Simulation summary

Calculations on a neutral tellurium vacancy (next to 2 Ca, 3 Sn and 1 Sr) in monoclinic SrCaSn2Te4 (P2/m, monoclinic) (32 atoms per supercell) with DFT-HSE06 yield a calculated widest gap in the density of states around EF of 1.138 eV and a calculated highest occupied to lowest unoccupied eigenvalue gap of 1.138 eV.
Calculations on sulfur substituting for oxygen (2-fold site) in tetragonal MnHfAs2O8 (I-4m2, tetragonal) (1 of 24 replaced) with DFT-PBEsol (remark: not the ground state) yield a calculated widest gap in the density of states around EF of 0.998 eV and a calculated highest occupied to lowest unoccupied eigenvalue gap of 0.998 eV.
Calculations on nitrogen substituting for phosphorus in tetragonal Y2VPO8 (I-4m2, tetragonal) (1 of 4 replaced) with DFT-PBEsol yield a calculated widest gap in the density of states around EF of 2.482 eV and a calculated highest occupied to lowest unoccupied eigenvalue gap of 2.482 eV.
Experimentally, undoped Si3N4 (amorphous) has a band gap of 5.0 eV (stoichiometric). Calculations on gold substituting for silicon in beta-silicon nitride (P6_3/m, hexagonal) (1 of 18 replaced) with DFT-PBEsol (remark: doubtful: the cell isn't fully relaxed) yield a calculated widest gap in the density of states around EF of 2.777 eV and a calculated highest occupied to lowest unoccupied eigenvalue gap of 0.000 eV.
Calculations on indium substituting for tin in monoclinic SnGe5 (Cm, monoclinic) (1 of 6 replaced) with BLYP yield a calculated widest gap in the density of states around EF of 0.208 eV and a calculated highest occupied to lowest unoccupied eigenvalue gap of 0.000 eV.
Calculations on molybdenum substituting for niobium in orthorhombic NbVO5 (Pmn2_1, orthorhombic) (25% Mo substitution) with HISS yield a calculated widest gap in the density of states around EF of 3.355 eV, a calculated highest occupied to lowest unoccupied eigenvalue gap of 3.355 eV and a total spin magnetic moment of the cell of 1 μ_B.
Experiment gives undoped InGaO3 (β-Ga2O3 type, C2/m) a band gap of 3.3 eV (approximate). Calculations on chromium substituting for indium in InGaO3 II (1 of 6 replaced) with DFT-r2SCAN (remark: doubtful) yield a calculated widest gap in the density of states around EF of 1.493 eV.
With r2SCANh, we obtain for molybdenum substituting for tungsten in monoclinic calcium tungstate (C2/c, monoclinic) (1 of 4 replaced) a calculated widest gap in the density of states around EF of 4.883 eV and a calculated highest occupied to lowest unoccupied eigenvalue gap of 4.883 eV.
Calculations on titanite-type CaGe2O5 (C2/c) with HSE12 yield a calculated widest gap in the density of states around EF of 5.256 eV and a calculated highest occupied to lowest unoccupied eigenvalue gap of 5.256 eV.
Experimentally, undoped YTaO4 (C2/c) has an optical gap of 5.0 eV (single crystal, absorption edge from Tauc plots of polarized transmittance). With DFT-r2SCAN, we obtain for strontium substituting for yttrium in M-yttrium tantalate (1 of 4 replaced) a calculated widest gap in the density of states around EF of 4.635 eV and a calculated highest occupied to lowest unoccupied eigenvalue gap of 0.000 eV.
Measurements on undoped In2Ge2O7 (C2/m) find a band gap of 4.43 eV. Calculations on yttrium substituting for indium in thortveitite-type indium germanate (1 of 6 replaced) with DFT-HSE06 yield a calculated widest gap in the density of states around EF of 4.098 eV and a calculated highest occupied to lowest unoccupied eigenvalue gap of 4.098 eV.
With DFT-HSE06, we obtain for a neutral silicon vacancy in tetragonal Cu2MnSiS4 (I-42m, tetragonal) (32 atoms per supercell) a calculated widest gap in the density of states around EF of 1.131 eV, a calculated highest occupied to lowest unoccupied eigenvalue gap of 0.055 eV, a total spin magnetic moment of the cell of 16 μ_B and a largest local spin magnetic moment μ_spin of 4.435 μ_B.